According to HSE12, AgAl2O3Br (Cm) has a cell volume per atom of 15.2 Å³ per atom.

At the MS0 level, Sc2GeS (R-3m) shows a cell volume per atom of 19.6 Å³ per atom.

As measured, unstrained ZrC (Fm-3m) has a volume of 12.98 Å³/atom (298 K, diffraction). According to rSCAN, rock-salt ZrC (Fm-3m) (-1% uniaxial strain along [111]) has a cell volume per atom of 12.9 Å³ per atom.

At the r2SCAN level, CaPd2P4 (I4/mmm) shows a cell volume per atom of 18.9 Å³ per atom.

According to r2SCAN, NaTaN2 (I-42d) has a cell volume per atom of 15.6 Å³ per atom.

According to PET-OMat-S (machine-learned potential), Be2CuAlTe4 (I-42m) has a cell volume per atom of 25.3 Å³ per atom.

At the PET-OMat-S+D3(BJ) (machine-learned potential) level, Rb2HfCl4Br2 (I4/m) shows a cell volume per atom of 30.7 Å³ per atom.

At the LDA level, Mg2ZnO3 (Cmc2_1) shows a cell volume per atom of 11.6 Å³ per atom.

At the r2SCAN level, In5NSb4 (I-4) shows a cell volume per atom of 30.0 Å³ per atom.

According to PBEsol, Pt2Au (P-3m1) has a cell volume per atom of 15.6 Å³ per atom.

According to HSE06+D3(BJ), CrIrTe (Cmcm) has a cell volume per atom of 18.4 Å³ per atom.

At the PBEsol level, PbGe6Si (P3m1) shows a cell volume per atom of 24.4 Å³ per atom.

At the r²SCAN+D3(BJ) level, K2CuAs (Cmcm) shows a cell volume per atom of 26.8 Å³ per atom.

At the PBEsol level, CoPdNi4 (P3m1) (+1.2% [11-20] uniaxial strain) shows a cell volume per atom of 11.3 Å³ per atom.

According to PBEsol, YSc2InN4 (Pmmm) has a cell volume per atom of 12.3 Å³ per atom.

Measurements on PtSe2 (P-3m1) at ambient pressure find a volume of 20.18 Å³/atom (diffraction). At the r²SCAN+D3(BJ) level, PtSe2 (R-3m) (at 0.5 GPa) shows a cell volume per atom of 22.2 Å³ per atom.